AgAsS (Pnma, no. 62) | PBEsol | cell parameter a: 11.86 angstrom | length of lattice vector b: 3.885 angstrom | lattice constant c: 5.913 angstrom | crystallographic density D_x: 5.239 g/cm³ | mean nearest-neighbour (NN) spacing: 2.324 angstrom
Al₃As₂Sb (P3m1, no. 156) | r2SCAN | cell parameter a: 4.121 angstrom | lattice constant c: 20.40 angstrom | crystallographic density D_x: 3.902 g/cm³ | mean nearest-neighbour (NN) spacing: 2.505 angstrom | minimum distance from Sb to its nearest neighbors: 2.593 angstrom | longest Sb–neighbour distance in the first coordination sphere: 2.671 angstrom
Sn₂AsS (R-3m, no. 166) | PBEsol | cell parameter a: 4.023 angstrom | lattice constant c: 19.95 angstrom | crystallographic density D_x: 6.136 g/cm³ | mean nearest-neighbour (NN) spacing: 2.850 angstrom | minimum distance from Sn to its nearest neighbors: 2.843 angstrom | longest Sn–neighbour distance in the first coordination sphere: 2.870 angstrom
V4C3 (Cmmm) | r2SCAN | cell parameter a: 5.756 angstrom | length of lattice vector b: 8.238 angstrom | lattice constant c: 2.911 angstrom | crystallographic density D_x: 5.769 g/cm³ | mean nearest-neighbour (NN) spacing: 2.016 angstrom
TaNbW₂C₂ (Pm, no. 6) | r2SCAN | cell parameter a: 4.774 angstrom | length of lattice vector b: 3.089 angstrom | lattice constant c: 5.346 angstrom | crystallographic density D_x: 14.02 g/cm³ | mean nearest-neighbour (NN) spacing: 2.138 angstrom | β (conventional cell): 90.12 degrees
SrZn2P2 (P-3m1) | PBEsol | cell parameter a: 4.050 angstrom | lattice constant c: 7.024 angstrom | crystallographic density D_x: 4.667 g/cm³ | mean nearest-neighbour (NN) spacing: 2.552 angstrom; vs lab value: a = 4.1 Å (powder, Guinier X-ray diffraction)
Y₂Ni₂Ga (Immm, no. 71), +0.75% biaxial strain in the (001) plane | r2SCAN | cell parameter a: 4.202 angstrom | length of lattice vector b: 5.364 angstrom | lattice constant c: 8.201 angstrom | crystallographic density D_x: 6.556 g/cm³ | mean nearest-neighbour (NN) spacing: 2.636 angstrom | minimum distance from Ni to its nearest neighbors: 2.485 angstrom
ordered ZnS₀.₅Te₀.₅ (P3m1, no. 156), +2.4% biaxial strain in the (11-20) plane | HSE06 | cell parameter a: 4.153 angstrom | lattice constant c: 20.59 angstrom | crystallographic density D_x: 4.803 g/cm³ | mean nearest-neighbour (NN) spacing: 2.466 angstrom | minimum distance from S to its nearest neighbors: 2.369 angstrom | longest S–neighbour distance in the first coordination sphere: 2.517 angstrom